First-principles data

According to r²SCAN, zinc-blende cadmium selenide (F4̄3m, no. 216) has a formation energy of -0.8 eV/atom. Experiment gives CdSe (α (hexagonal), P63mc) a formation enthalpy of -136 kJ/mol, or -0.705 eV/atom (298 K). At the vdW-DF-cx level, α-lithium iridate shows a formation energy of -1.5 eV/atom. According to PBEsol, LiBaB₉O₁₅ (R3̄c, no. 167) has a formation energy of -2.6 eV/atom. According to r2SCANh, B2 HfRu has a formation energy of -1.0 eV/atom. In experiments on it, the formation enthalpy is -184 kJ/mol (by calorimetry). At the LDA level, C14 GdRu₂ shows a formation energy of -0.2 eV/atom. In the lab, it shows a formation enthalpy of -65.1 kJ/mol (powder, direct synthesis calorimetry). According to PBE+U, Ag₂WO₄ (silver tungstate) (Pnn2, no. 34) has a formation energy of -1.3 eV/atom. Measurements on Ag2WO4 (phase not stated) find a formation enthalpy of -221.2 kcal/mol (298 K). According to r2SCAN+D4, Pb4V2O4(Se2O5)(SeO3)4 (Fdd2) has a formation energy of -1.4 eV/atom. At the r²SCAN level, Bi3O4Cl (C2/c) shows a formation energy of -1.3 eV/atom.